caesium auride (Pm-3m), at 2 gigapascals by rev-vdW-DF2 -> calculated smallest direct gap 1.245 eV
GdPdGe (P-62m) by MVS -> calculated band gap 0.00 eV
Co3Ge (P63/mmc) by r2SCAN meta-GGA -> density 9.174 g/cm³, mean distance to the nearest neighbour 2.504 Å, lattice constant a 5.017 Å, lattice constant c 4.143 Å, mean distance from the Co site to its 12 nearest neighbours 2.518 Å
CoTeBr (P21/m) by r²SCAN+rVV10 -> mean distance from the Br site to its 3 nearest neighbours 2.512 Å
W3Co2Al3 (P-62m) by optB88-vdW -> formation energy -0.02 eV per atom
BaLaNiSbO6 (Cm), at 8 gigapascals by DFT (PBEsol) -> volume 12.2 Å³ per atom
melonite (nickel ditelluride) by RPA@r²SCAN -> formation energy -0.24 eV per atom; vs lab value: formation enthalpy = -21 kcal/mol, or -0.304 eV/atom (298 K)
C4H10N2O4 (Pccn), +2% biaxial strain in the (010) plane, other dimensions held by HSE06+D3(BJ) (remark: doubtful) -> hole mass (harmonic mean over directions) 3.165 m_e
W5Sn (Cmmm) by r2SCAN meta-GGA -> volume 16.6 Å³ per atom
BaCa2Sn (Cmcm) by HSE06 hybrid DFT (remark: without LO-TO splitting) -> highest zone-center phonon 177 cm⁻¹
tetragonal potassium niobium oxide by SCAN+rVV10 -> formation energy -2.89 eV per atom; vs lab value: KNbO3 (orthorhombic perovskite, Amm2): formation enthalpy = -1336 kJ/mol (powder, 298 K, oxide melt solution calorimetry with thermochemical cycle)
kesterite Cu2ZnGeTe4, +1.5% [001] uniaxial strain by DFT (PBEsol) -> energy relative to the unstrained cell 0.713 meV/atom, uniaxial stress, positive in tension 0.676 GPa